Calculations on hexagonal ThZn₂ [P6/mmm] with r2SCAN+rVV10 yield a formation energy of -0.3 eV per atom. Calculations on monoclinic Ni₃PtSi₂Sn₂ [Pm] with PBEsol (remark: doubtful: it includes the strain energy of another functional's geometry) yield a formation energy of -0.4 eV per atom. With r2SCAN, we obtain for rhombohedral MgO₃Ti [R3m] a formation energy of -2.9 eV per atom. Experimentally, MgO3Ti (R-3) has a formation enthalpy of -1570 kJ/mol (298 K, Kubaschewski's thermochemical tables). With PBEsol, we obtain for trigonal C₃Ge₃Si₅Zr [P3m1] a formation energy of 0.2 eV per atom.